When SrH2F4 [Fddd] is calculated with HSE06 hybrid DFT, the atomic volume is 12.6 A^3/atom.
We ran HSE06 hybrid DFT on rock-salt scandium monoselenide [Fm$\bar{3}$m] (-1.5% biaxial strain in the (111) plane) and found that its atomic volume is 19.8 A^3/atom. Experimentally, unstrained ScSe (Fm-3m) has a volume of 20.09 Å³/atom (diffraction).
We ran MACE-MPA-0 (machine-learned potential) on IrNi$_{3}$Ge$_{2}$Si$_{2}$ [Pm] and found that its atomic volume is 13.5 A^3/atom.
When B$_{2}$AsSb [Aem2] is calculated with r2SCAN meta-GGA, the atomic volume is 15.8 A^3/atom.